With LDA, we obtain for germanium substituting for indium (next to 1 Ga and 3 S) in GaIn3Se2S2 (space group #156) (doped with 8.33% germanium) (remark: doubtful: the moment doesn't fit the electron count, so bands are partly filled on this k-mesh) a theoretical energy gap between occupied and unoccupied states of 0.000 eV.
With LAK, we obtain for a neutral N vacancy (next to 3 Ga and 1 Sc) in ScGaAl2N4 (space group P3m1) (32-atom cell) (remark: doubtful) a net μ_spin per cell of 0.125 μ_B and a highest spin magnetic moment among all atomic sites of 0.014 μ_B.
With LDA, we obtain for a freestanding sheet of CdI2-type MgI2 (2 layers thick) a cleaving energy of 0.18 J/m2.
With PBE+D4, we obtain for zinc-blende GaSb (space group F-43m) a ΔEf of -0.11 eV per atom. Experimentally, GaSb (F-43m) has a formation enthalpy of -41.86 kJ/mol (298 K).
Calculations on CoMnP (space group #62) with PBEsol yield a net spin moment of 0.96 μ_B/atom. When it is measured, the saturation moment per atom is 1 μB (approximate).
Calculations on a freestanding sheet of ordered Hf0.8Ti0.2Se2 (space group #12) (1L) with r2SCAN+D3(BJ) yield a cleaving energy of 0.35 J/m2.
With PBE, we obtain for the (001) surface of rock-salt MnO (space group Fm-3m) (13.3 Å film) (remark: not the ground state) a net spin moment of 2.43 μ_B/atom.
With r²SCAN, we obtain for AlB3P4 (space group P-43m) (remark: doubtful) an ε∞ (isotropic average) of 9.142 and a long-wavelength refractive index n∞ averaged over polarisation directions of 3.023.
Calculations on In2PdNiZr4Zn2 (space group #38) with PBE (remark: doubtful: the cell and its end members may not have kept one structure) yield a mixing enthalpy with respect to Cmmm ZnZr2NiIn and Cmmm ZnZr2PdIn of 2.378 meV/atom.
With PBEsol, we obtain for ordered Sc0.6In0.4N (space group #12) a lowest ω_opt(Γ) (< 0 if imaginary) of 112.7 cm⁻¹.
With HSE06@PBE, we obtain for the In2CdSe4 (1 0 1) surface (space group #121) (5.2-Å-thick slab) a theoretical band gap of 2.16 eV. When bulk In2CdSe4 (phase not stated) is measured, the band gap is 1.51 eV (indirect).
Calculations on iodine substituting for selenium (site 1 of 7) in Mo3WSSe7 (space group #156) (on 1 of 21 sublattice sites) with PBE+D3(BJ) yield a substitution energy E_sub of 1.34 eV.
With PBE, we obtain for the Fe2SrAs2 (1 0 1) surface (space group #139) (11.3-Å-thick slab) (remark: doubtful) a theoretical band gap of 0.00 eV.
Calculations on Nb2TiHf2C2N3 (space group #44) with PBEsol yield a ΔEf of -1.35 eV per atom.
Calculations on the dhcp Co (0001) surface (space group #194) (14.1-Å-thick slab) with PBEsol yield a net spin moment of 1.64 μ_B/atom.
Calculations on a freestanding sheet of β-H2NiO2 (2 layers thick) with rev-vdW-DF2 yield a cleaving energy of 0.55 J/m2.
With PBE, we obtain for NbTaNa2O6 (space group #146) (remark: doubtful) an orientationally averaged effective hole mass (harmonic average) of 3.405 m₀.
Calculations on gold substituting for magnesium in ordered Mg0.5Zn0.5O (space group #115) (doped with 25% gold) with PBE (remark: doubtful: the moment doesn't fit the electron count, so bands are partly filled on this k-mesh) yield a net μ_spin per cell of 0.888 μ_B and a highest spin magnetic moment among all atomic sites of 0.304 μ_B.
With rev-vdW-DF2, we obtain for a sheet of BAs (space group P63/mmc) (2 layers) (remark: doubtful: the k-points may have missed a band edge, or a crossing of bands) a theoretical band gap of 0.36 eV. Measurements on bulk BAs (zincblende, F-43m) find a band gap of 1.83 eV (single crystal, UV-Vis transmission).
Calculations on Zn2SrBaO2S2 (space group #38) with r²SCAN yield an average volume per atom of 18.6 Å³/atom.
Calculations on a neutral boron interstitial in W (32-atom supercell) with PBE+rVV10L yield a D(E) averaged from about 0.4 eV below to about 0.4 eV above EF of 0.489 states/eV per atom.
Calculations on the (010) surface of TaPtAl2 (space group Pmc21) (17.0 Å film) with PBEsol yield a D(E) averaged from about 0.2 eV below to about 0.2 eV above EF of 0.657 states/eV per atom.
With PBEsol, we obtain for the (100) surface of Pb2SSe (space group P4/nmm) (4.3 Å film) an ionization energy of 4.84 eV.
Calculations on a neutral hydrogen interstitial in AlGa2P3 (space group #44) (30-atom supercell) with PBEsol yield a maximum host-atom displacement of 0.703 Å.
With HSE06@PBE, we obtain for HfPbSr2O6 (space group #225) a theoretical band gap of 4.36 eV.
With PBEsol, we obtain for zinc substituting for silicon (next to 2 Co and 2 Ni) in Ni2CoSi6 (space group #71) (on 1 of 24 sublattice sites) a substitution energy E_sub of 0.57 eV.
Calculations on the (10-10) surface of Nb2AlC MAX phase (space group P63/mmc) (8.0 Å film) with PBEsol yield a ⟨dNN⟩ of 2.281 Å, a z_max − z_min of the slab's atomic positions of 6.891 Å and a separation of the closest pair of atoms of 2.124 Å.
Calculations on AlTi (space group #12) with PBEsol yield a unit cell dimension a of 9.995 Å, a lattice parameter b of 2.939 Å, a unit-cell parameter c of 4.737 Å, a density of 3.913 g/cc, a ⟨dNN⟩ of 2.739 Å and a cell angle beta (conventional cell) of 114.1 degrees. When AlTi (P4/mmm) is measured, the density is 3.9 g/cm³.
With PET-OMat-S (machine-learned potential), we obtain for the NiMnTe2 (11-20) surface (space group #166) (5.7-Å-thick slab) a γ_surf of 0.47 J/m2.
With HSE06, we obtain for the laurionite-type HPbOBr (1 0 0) surface (7.3-Å-thick slab) a theoretical band gap of 3.89 eV.
Calculations on the (111) surface of Fe (space group Fm-3m) (7.9 Å film) with EAM (force field) yield a γ_surf of 1.25 J/m2. In experiments on Fe (bcc, Im-3m), the mean surface energy is 2.1 J/m².
Calculations on the (10-10) surface of HfN (space group P63/mmc) (13.6 Å film) with r²SCAN (remark: doubtful: it includes the strain energy of another functional's geometry) yield a γ_surf of 2.29 J/m2.